{"compound": "zircon-type lutetium orthovanadate", "system": "(100) surface, film 10.5 angstroms in thickness", "method": "DFT-HSE06", "theoretical energy band gap [eV]": 4.38, "observed": "bulk LuVO4 (I41/amd): band gap = 3.87 eV (luminescence excitation spectra)"}
{"compound": "HfTi₂Se₆", "space_group": "#162", "method": "rVV10", "theoretical energy band gap [eV]": 0.00}
{"compound": "La₃ScO₆", "space_group": "#38", "system": "(010) surface, film 18.7 angstroms in thickness", "method": "HSE12s+SOC", "theoretical energy band gap [eV]": 4.13}
{"compound": "YRh₂GaSi", "space_group": "#129", "system": "(100) surface, film 4.1 angstroms in thickness", "method": "r²SCAN+SOC", "theoretical energy band gap [eV]": 0.00}
{"compound": "CaMgAuIn", "space_group": "#12", "system": "(110) surface, film 12.4 angstroms in thickness", "method": "HSE12s+SOC", "theoretical energy band gap [eV]": 0.00}
{"compound": "Sr₂TiPtO₆", "space_group": "#87", "method": "HISS", "theoretical energy band gap [eV]": 3.50}
{"compound": "BaLaNi₂As₂", "space_group": "#164", "method": "HSEsol", "theoretical energy band gap [eV]": 0.00}
{"compound": "VNbO4", "space_group": "I41/a", "system": "(001) surface, 12.6 Å film", "method": "HISS", "theoretical energy band gap [eV]": 3.35}
{"compound": "Zr₃Ni₂Si₄", "space_group": "#12", "method": "DFT-HSE06", "theoretical energy band gap [eV]": 0.00}
{"compound": "Ag₂SnSTe₂", "space_group": "#36", "method": "DFT-HSE06", "theoretical energy band gap [eV]": 0.64}
{"compound": "YWN₃", "space_group": "#15", "system": "(001) surface, film 11.6 angstroms in thickness", "method": "HSEsol", "theoretical energy band gap [eV]": 2.57}
{"compound": "ScSeS", "space_group": "#2", "system": "(100) surface, film 7.4 angstroms in thickness", "method": "DFT-r2SCAN", "theoretical energy band gap [eV]": 0.80}
{"compound": "CaSnTeO6", "space_group": "P312", "system": "(11-20) surface, 7.9 Å film", "method": "DFT-r2SCAN", "theoretical energy band gap [eV]": 1.88}
{"compound": "Cs₄ClF₃", "space_group": "#221", "method": "DFT-PBEsol", "theoretical energy band gap [eV]": 4.95}
{"compound": "Cs₂Ag₄BrCl₅", "space_group": "#38", "method": "DFT-r2SCAN", "theoretical energy band gap [eV]": 2.72}
{"compound": "Rh₂In₂Sn", "space_group": "#127", "system": "(100) surface, film 10.6 angstroms in thickness", "method": "vdW-DF-cx", "theoretical energy band gap [eV]": 0.00}
{"compound": "Ta5Nb4Ru", "space_group": "P4/mmm", "system": "(101) surface, 9.5 Å film", "method": "DFT-HSE06", "theoretical energy band gap [eV]": 0.00}
{"compound": "Sr₂Cu", "space_group": "#62", "system": "(010) surface, film 6.4 angstroms in thickness", "method": "DFT-HSE06", "theoretical energy band gap [eV]": 0.00}
{"compound": "NaTiIrSn", "space_group": "#216", "method": "DFT-r2SCAN", "theoretical energy band gap [eV]": 1.07}
{"compound": "Ba₂IrAuGe", "space_group": "#129", "method": "DFT-PBEsol", "theoretical energy band gap [eV]": 0.00}
{"compound": "K₂Li₂HfSe₄", "space_group": "#12", "method": "DFT-HSE06", "theoretical energy band gap [eV]": 1.89}
{"compound": "BaPbSrCaTe4", "space_group": "P2/m", "method": "TPSS", "theoretical energy band gap [eV]": 1.92}
{"compound": "CaLaSi2", "system": "(001) film, about 13 Å thick (on the ordered crystal's own axes)", "method": "WC", "theoretical energy band gap [eV]": 0.00}
{"compound": "Ba₂CdSb₂", "space_group": "#36", "system": "(100) surface, film 9.7 angstroms in thickness", "method": "DFT-HSE06", "theoretical energy band gap [eV]": 1.10}